HSE06@PBE gives PbSnO3 (Pm-3m) (at 5 GPa) a calculated Eg of 3.69 eV. As measured, PbSnO3 (Fd-3m) at ambient pressure has a band gap of 2.8 eV (powder, UV-vis diffuse reflectance).
PBE predicts that hexagonal K5NaSe3 (#189) has a calculated Eg of 1.17 eV.
PBEsol gives wurtzite boron monoarsenide (#186) a calculated Eg of 1.01 eV. When BAs (zincblende, F-43m) is measured, the band gap is 1.83 eV (single crystal, UV-Vis transmission).
PBE+D3(BJ) predicts that tetragonal ordered Ga0.5Al0.5Sb (#115) has a calculated Eg of 0.49 eV.
PBEsol gives ScCu2AlO4 (P312) a calculated Eg of 2.18 eV.
PBE+D3(BJ) predicts that Hg4GaVO8 (F222) (+1.8% shear strain between [001] and [010]) has a calculated Eg of 0.82 eV.
PBE gives orthorhombic ordered Sn0.25Ge0.75O2 (#47) ((001) biaxial strain, ε = +3%) (remark: doubtful: the gap is so narrow that the bands may be crossed or inverted) a calculated Eg of 0.05 eV.
AM05 gives antifluorite dipotassium monoxide ([111] axis strained by +1.6%, remaining dimensions unchanged) a calculated Eg of 1.97 eV.
LDA predicts that trigonal SnGeSi4 (#156) ([1-100] axis strained by +1.5%, remaining dimensions unchanged) has a calculated Eg of 0.17 eV.
HSE06@PBE predicts that cubic Mg3As2 (trimagnesium diarsenide) (#224) has a calculated Eg of 1.40 eV. As measured, Mg3As2 (cubic, Ia-3) has a band gap of 2.6 eV.
PBEsol gives orthorhombic Hf2ZrWN4 (#65) a calculated Eg of 0.00 eV.
HSE06 gives monoclinic YLuSi2O7 (#5) (under an applied pressure of 6 GPa) a calculated Eg of 6.72 eV.
GW (G₀W₀@PBE) gives MgZnO2 (P3m1) (+3% biaxial strain in the (0001) plane) a calculated Eg of 3.49 eV. Experiment gives Mg0.5Zn0.5O (alloy) a band gap of 4.5 eV (film, metastable solid solution).
r²SCAN predicts that orthorhombic Nb2O5 (diniobium pentoxide) (#65) ([100] axis strained by +2.4%, remaining dimensions unchanged) has a calculated Eg of 1.83 eV. Experimentally, unstrained Nb2O5 (phase not stated) has a band gap of 3.4 eV (approximate).
HSE06 gives tetragonal SrPbZrTiO6 (#99) (+3% [001] uniaxial strain) a calculated Eg of 3.26 eV.
r²SCAN+rVV10 predicts that orthorhombic GaB7N4P4 (#25) (under an applied pressure of 3 GPa) has a calculated Eg of 0.00 eV.